Computed values

[RPBE] PbFe2HfO6 (R32): net magnetization = 0.61 μ_B/atom
[rev-vdW-DF2] ZrTaNb2N4 (P-6m2, no. 187): volume = 11.0 Å^3/atom
[DFT-LDA] GeSiN2O (Cm, no. 8): CBM effective mass = 0.47 m_e
[PBE+D4] ordered In0.5Ga1.5O3 (Cm, no. 8), +1.5% biaxial strain in the (001) plane: calculated Eg (direct) = 1.397 eV [experiment: In0.5Ga1.5O3 (alloy, monoclinic beta-Ga2O3 type (dominant), C2/m): band gap = 4.55 eV (film)]
[optB88-vdW] TiMoGe2 (P-6m2, no. 187), +0.8% biaxial strain in the (0001) plane: volume = 16.6 Å^3/atom
[PBE+D3(BJ)] ZrTiN2Br2 (Pmm2), on the lattice of ZrTiN2Cl2 (remark: doubtful): average ε∞ = 8.209
[GW (G0W0 from PBE)] cubic GeTe: calculated Eg (direct) = 0.432 eV
[HSE06 hybrid DFT] ZnH2O2, sheet: calculated band gap = 3.79 eV
[PET-OMAD-S (machine-learned potential)] LiAlO2 (P4_12_12, no. 92), +1% biaxial strain in the (001) plane: volume = 10.6 Å^3/atom [experiment: unstrained LiAlO2 (P41212): volume = 10.52 Å³/atom (diffraction)]
[HSE06 hybrid DFT] PbHg2ZnTe4 (Pmm2, no. 25): calculated Eg (direct) = 1.255 eV
[EAM (force field)] FeCo2Pt (C2/m, no. 12): K0 = 245 GPa
[SevenNet-0 (machine-learned potential)] EuPbSeTe (R3m, no. 160), -0.75% biaxial strain in the (0001) plane: volume = 32.6 Å^3/atom